Calculated properties

compound; space group; case; method; remark; result; measured
wurtzite InN; -; -; GGA-PBEsol; -; E_form -0.04 eV per atom; formation enthalpy -4.2 kcal/mol, or -0.0911 eV/atom (298 K)
SnCuO2; P4mm, no. 99; 2D sheet, 4L; PBEsol+D3(BJ); doubtful; workfunction 5.02 eV; -
C40 CrSi2(0001) surface; P6222, no. 180; film 6.3 angstroms in thickness; AM05; doubtful: it includes the strain energy of another functional's geometry; surface formation energy 2.35 J/m2; -
MoSeTe; P63mc, no. 186; 2D sheet, 2L; LDA+SOC; doubtful; valence band maximum below the vacuum level 4.40 eV; -
W2Mo2Se7Te; Pm, no. 6; -; HSEsol; -; computed minimum direct energy gap 1.663 eV; -
CuAu-ordered Ga2SbAs; P-4m2; -; HSE; -; computed energy gap 0.18 eV; GaAs0.5Sb0.5 (alloy, F-43m): band gap 0.81 eV
MgZnO2(001) surface; I41/amd, no. 141; film 6.5 angstroms in thickness; HSE06@PBE; -; computed energy gap 2.87 eV; MgZnO2 (alloy, P63mc): band gap 4.5 eV (film)
NbWS3Te; Pmm2, no. 25; -; SCAN; doubtful: it includes the strain energy of another functional's geometry; E_form -0.82 eV per atom; -
Pt3Pd2(001) surface; C2/m, no. 12; film 8.7 angstroms in thickness; GGA-PBEsol; -; "mean NN distance 2.676 Å; film thickness (nucleus to nucleus) 7.616 Å; minimum distance between any two atoms 2.656 Å"; -
cubic double perovskite Ba2CaMoO6(110) surface; -; film 8.8 angstroms in thickness; PW91; -; E_vac − E_CBM 3.02 eV; -
D022 VAl3; -; Si(Al) defect (site 2 of 2), substitution level 1/27; LAK; doubtful: it includes the strain energy of another functional's geometry; substitution energy E_sub 0.42 eV; -
HfZrN2; P-6m2, no. 187; Se(N) defect, with 12.5% selenium; GGA-PBEsol; -; density of states within about 0.4 eV of the Fermi energy 0.288 states/eV per atom; -
Sb4S3Te3; P21/m, no. 11; -; r²SCAN; doubtful: it includes the strain energy of another functional's geometry; E_form -0.18 eV per atom; -
ZrSi; -; (010)-oriented film, around 8 Å in thickness; GGA-PBEsol; -; density of states within about 0.2 eV of the Fermi energy 0.477 states/eV per atom; -
AlN; -; 2D sheet; r²SCAN; -; valence band maximum below the vacuum level 5.55 eV; -
GaAl4As3Sb2; Cm, no. 8; -; GGA-PBE; -; "computed widest DOS gap near the Fermi level EF 0.346 eV; computed E_gap (HOMO-LUMO) 0.346 eV"; -